First-principles data

With rVV10, we obtain for V₂SnPtS₈ (P3m1) a maximum local spin moment of 1.164 μB.

With HISS, we obtain for Mn₇S₃Te₄ (Imm2) (remark: not the ground state) a maximum local spin moment of 4.708 μB.

With PBEsol, we obtain for MnFeSi₈ (Cmmm) (remark: doubtful) a maximum local spin moment of 0.283 μB.

With r2SCAN, we obtain for CoNbO₃ (R3̄) (remark: not the ground state) a maximum local spin moment of 2.127 μB.

Calculations on Sr₂MnO₃ (Immm) with HSE06 (remark: doubtful: the k-mesh, or the interpolation on it, may be too coarse) yield a maximum local spin moment of 3.466 μB.

With HSE06, we obtain for BaIrPdO6 (P312) a maximum local spin moment of 1.324 μB.

Calculations on Ba₂LaRuO₆ (P1̄) (pressure: 8 GPa) with AM05 (remark: not the ground state) yield a maximum local spin moment of 1.922 μB. In the lab, Ba2LaRuO6 (P-1) at ambient pressure shows an ordered moment of 1.96 μB (powder, for Ru, neutron diffraction).

Calculations on VWO₅ (P4/n) with PBEsol yield a maximum local spin moment of 1.030 μB.